{"formula": "rhombohedral AlTa2N3", "sg": "R3m, rhombohedral", "xc": "r2SCAN", "formation enthalpy [eV/atom]": -1.20}
{"formula": "tetragonal Zr2Ta5In", "sg": "P4/mmm, tetragonal", "xc": "r2SCAN", "formation enthalpy [eV/atom]": -0.07}
{"formula": "orthorhombic Ba2LaTe2I3", "sg": "Pbam, orthorhombic", "xc": "r2SCAN", "formation enthalpy [eV/atom]": -1.94}
{"formula": "tetragonal Ag2AlBS4", "sg": "I-42m, tetragonal", "xc": "r2SCAN", "formation enthalpy [eV/atom]": -0.55}
{"formula": "orthorhombic Be2AlAsSe2", "sg": "Imm2, orthorhombic", "xc": "r2SCAN+rVV10", "formation enthalpy [eV/atom]": -0.77}
{"formula": "AcScSe2", "sg": "R3m", "xc": "r2SCAN", "formation enthalpy [eV/atom]": -1.91}
{"formula": "KBaSCl", "sg": "R3m", "xc": "vdW-DF-cx", "formation enthalpy [eV/atom]": -2.10}
{"formula": "hexagonal lanthanum(III) bromide", "xc": "r2SCAN", "formation enthalpy [eV/atom]": -2.30, "measured": "formation enthalpy -907.3 kJ/mol (powder, 298.15 K, solution calorimetry in HCl)"}
{"formula": "LiPdH", "sg": "P4/mmm", "xc": "r2SCAN", "formation enthalpy [eV/atom]": -0.40}
{"formula": "orthorhombic CaZnSi2", "sg": "Cmcm, orthorhombic", "xc": "r2SCAN", "formation enthalpy [eV/atom]": -0.35}
{"formula": "orthorhombic LiN", "sg": "Immm, orthorhombic", "xc": "r2SCAN", "formation enthalpy [eV/atom]": -0.34}
{"formula": "rhombohedral AcGaO", "sg": "R-3m, rhombohedral", "xc": "r2SCAN+rVV10", "formation enthalpy [eV/atom]": -2.28}
{"formula": "tetragonal LuInTe", "sg": "P4/nmm, tetragonal", "xc": "r2SCAN+rVV10", "formation enthalpy [eV/atom]": -0.88}
{"formula": "cubic copper monoselenide", "sg": "F-43m, cubic", "xc": "r2SCAN", "formation enthalpy [eV/atom]": -0.19, "measured": "CuSe (α, P63/mmc): formation enthalpy -39.5 kJ/mol (298.15 K, direct synthesis calorimetry)"}
{"formula": "monoclinic MoONCl", "sg": "P2_1/m, monoclinic", "xc": "r2SCAN+D4", "formation enthalpy [eV/atom]": -1.05}
{"formula": "NaYCl4", "sg": "P-1", "xc": "r2SCAN+rVV10", "formation enthalpy [eV/atom]": -2.52}
{"formula": "La3Bi2SbTe2", "sg": "I4/mmm", "xc": "r2SCAN", "formation enthalpy [eV/atom]": -1.39}
{"formula": "BaHgF4", "sg": "R-3m", "xc": "r2SCAN", "formation enthalpy [eV/atom]": -2.85}
{"formula": "rhombohedral CsInMo2O8", "sg": "R-3, rhombohedral", "xc": "r2SCAN", "formation enthalpy [eV/atom]": -2.14}
{"formula": "gruzdevite (Cu6Hg3Sb4S12)", "xc": "r2SCAN", "formation enthalpy [eV/atom]": -0.29}
{"formula": "cubic calcium chloride", "sg": "Pa-3, cubic", "xc": "r2SCAN", "formation enthalpy [eV/atom]": -2.72, "measured": "CaCl2 (hydrophilite, Pnnm): formation enthalpy -795.8 kJ/mol (298.15 K)"}
{"formula": "hexagonal Mg2PbP2", "sg": "P6_3/mmc, hexagonal", "xc": "r2SCAN", "formation enthalpy [eV/atom]": -0.49}
{"formula": "chalcopyrite zinc tin arsenide", "xc": "HSE06", "formation enthalpy [eV/atom]": -0.26, "measured": "formation enthalpy -58.6 kJ/mol"}
{"formula": "Zn2PI", "sg": "P-4m2", "xc": "r2SCAN", "formation enthalpy [eV/atom]": -0.43}